Simulation summary

crystal & space group & experiment & method & result \\
\hline
YRh3Cu2 & P6/mmm & - & r2SCAN meta-GGA & real part of the dielectric function at 633 nm -13; imaginary part of the dielectric constant at a wavelength of 633 nm 25 \\
intermetallic HfRhIr & P6$_{3}$/mmc & - & r2SCAN meta-GGA & formation enthalpy -0.84 eV/atom \\
NaScB$_{2}$O$_{5}$ & P2$_{1}$/c & volume 11.06 Å³/atom (293 K, diffraction) & r2SCAN meta-GGA & mean atomic volume 10.9 Å³ per atom \\
ordered Sr$_{0.2}$Ca$_{0.8}$Ag & P4/mmm & - & r2SCAN meta-GGA & formation enthalpy -0.27 eV/atom \\